First-principles data

DFT (LDA) predicts that Ga4NP3 [P-43m, no. 215] has a volume of 17.4 Å³ per atom.
DFT-PBE predicts that D019 YAl3 [P63/mmc] has a formation energy of -0.45 eV per atom. In experiments on it, the formation enthalpy is -185.6 kJ/mol (Calvet calorimetry).
DFT-PBEsol gives the (100) facet of rutile-type silicon dioxide (film thickness 6.3 Å) an ionization energy of 8.76 eV. Experimentally, SiO2 (amorphous) has an ionisation energy of 9.4 eV.
PBE+D3(BJ) gives neutral interstitial Sn (Sn_i) in zirconium tin sulfide ZrSn4S10 [P-3m1, no. 164] (supercell size: 45 atoms) a largest shift of a host atom of 0.539 Å.